At the PET-OMAD-S (machine-learned potential) level, cubic GaHg (space group P2₁3) (-1% [001] uniaxial strain) shows an energy relative to the unstrained structure of -4.164 meV per atom and a uniaxial tensile stress (negative in compression) of 1.392 GPa.
At the LDA level, Cd2PI (space group P3m1) (+1% uniaxial strain along [11-20]) (remark: without LO-TO splitting) shows a highest-frequency Γ mode without LO–TO splitting of 304 1/cm.
At the r²SCAN level, trigonal Ge₇Si₅ (space group P3m1) (+3% (101̄0) biaxial strain) shows a length of lattice vector c of 20.02 Å, a volumetric mass density of 3.976 g/cc, a mean nearest-neighbour (NN) spacing of 2.420 Å, a shortest Si–neighbor distance in the first coordination shell of 2.393 Å, a maximum first-shell bond length around silicon of 2.479 Å and a lattice strain perpendicular to the (101̄0) planes of -1.241 %.
At the SevenNet-l3i5 (machine-learned potential) level, trigonal NaLiNbO₂ (space group P3m1) (remark: doubtful: it includes the strain energy of another functional's geometry) shows a ΔEf of -1.61 eV atom⁻¹.
According to PBE0, AgP2 (space group P21/c) (+4.5% shear strain between [001] and [010]) has a theoretical band gap Eg of 1.93 eV.
At the GGA-PBEsol level, monoclinic ordered Mg₀.₂Zn₀.₈O (space group C2/m) (-1% (001) biaxial strain) shows a theoretical minimum direct energy gap of 1.684 eV. As measured, Mg0.2Zn0.8O (alloy, Fm-3m) has a smallest direct gap of 4.73 eV (film, abstract says band gap).
According to LDA, tetragonal Ba₃Sn₂O₇ (space group I4/mmm) has a ΔEf of -2.73 eV atom⁻¹.
At the GGA-PBEsol level, cubic ZnNi₂O₄ (space group Fd3̄m) shows an electronic DOS in a window of about ±0.4 eV centered on the Fermi energy of 0.534 states/eV per atom, an electron spin polarization in an energy window around EF of 83.43 % and a max. atomic spin moment ms of 0.774 μ_B.
At the PBE+D3(BJ) level, SnPt3Se8 (space group C2/m) (+2% biaxial strain in the (100) plane) shows a mean atomic volume of 21.2 Å³/atom.
According to HSE06@PBE, t-hafnia (-3.6% (001) biaxial strain) has a theoretical minimum direct energy gap of 6.442 eV. Measurements on unstrained HfO2 (monoclinic, P21/c) find a smallest direct gap of 5.61 eV (powder, 300 K, diffuse reflectance).
At the GGA-PBEsol level, CoPtPdRu (space group Pmmm) (on the lattice of CoPtPdNi) shows a magnetic moment per atom of 0.57 μB/atom.
At the PBE+D3(BJ) level, NbMoS3Se (space group P3m1) (at 6 GPa) shows a mean atomic volume of 17.0 Å³/atom.
At the PBEsol+U level, tetragonal SrMgNi₄O₈ (space group I4̄m2) (alternating spin-up and spin-down (110) planes) shows a magnetic moment per atom of 0.00 μB/atom.
According to r²SCAN, an ultrathin sheet of Sn₆MgZnO₈ has a theoretical minimum direct energy gap of 3.003 eV.
At the PET-MAD-S 1.6 (machine-learned potential) level, rhombohedral Pt₃NiAl₄ (space group R3) (-1% [11̄00] uniaxial strain) shows an energy relative to the unstrained structure of 0.797 meV per atom and a uniaxial tensile stress (negative in compression) of -1.946 GPa.
At the PET-OMat-S (machine-learned potential) level, trigonal Si₃Ge₂Sn (space group P3m1) (+2.4% (0001) biaxial strain) shows a lowest zone-centre optic mode frequency (negative when imaginary) of 51.93 1/cm.
At the PET-OMat-S (machine-learned potential) level, purple plague (AuAl2) (space group Fm-3m) (+0.75% uniaxial strain along [001]) shows a mean atomic volume of 18.5 Å³/atom. When unstrained AuAl2 (Fm-3m) is measured, the volume is 18.00 Å³/atom (diffraction).
At the GGA-PBE level, tetragonal Pb₂TiHfO₆ (space group P4/mmm) shows a mean atomic volume of 13.5 Å³/atom.
At the HSE level, SiO2 (space group P6522) (-0.75% uniaxial strain along [0001]) shows a theoretical band gap Eg of 7.36 eV. As measured, unstrained SiO2 (amorphous, fused silica) has a band gap of 8.9 eV.
According to GGA-PBEsol, hexagonal IrCu (space group P6̄m2) (+2.25% (0001) biaxial strain) has a unit-cell edge length a of 2.714 Å, a length of lattice vector c of 4.199 Å, a volumetric mass density of 15.86 g/cc, a mean nearest-neighbour (NN) spacing of 2.619 Å, a shortest Cu–neighbor distance in the first coordination shell of 2.619 Å and a maximum first-shell bond length around copper of 2.714 Å.
According to MS2, orthorhombic Au₃NiSn₄ (space group Pmma) has an electronic DOS in a window of about ±0.4 eV centered on the Fermi energy of 0.362 states/eV per atom.
At the LDA level, tetragonal La₂ScAlO₆ (space group P4/mmm) shows a volumetric mass density of 6.371 g/cc, a mean nearest-neighbour (NN) spacing of 2.052 Å, a unit-cell edge length a of 3.894 Å, a length of lattice vector c of 7.661 Å and a mean distance between the scandium site and the 6 closest atoms of 1.974 Å.
According to GGA-PBEsol, monoclinic Cr₃Se₄ (space group C2/m) (ferromagnetic) has a unit-cell edge length a of 12.94 Å, a unit-cell edge length b of 3.591 Å, a length of lattice vector c of 6.302 Å, a volumetric mass density of 6.022 g/cc, a mean nearest-neighbour (NN) spacing of 2.496 Å and a β angle of the conventional unit cell of 117.3 deg. In the lab, Cr3Se4 (C2/m) shows b = 3.607 Å (diffraction, on the paper's own axes). In the lab, Cr3Se4 (monoclinic, NiAs-related, C2/m) shows a density of 5.818 g/cm³ (X-ray density, X-ray diffraction).
According to GGA-PBE, rhombohedral PtNi₂TeO₆ (space group R3) (-2.4% [112̄0] uniaxial strain) has a mean atomic volume of 11.5 Å³/atom.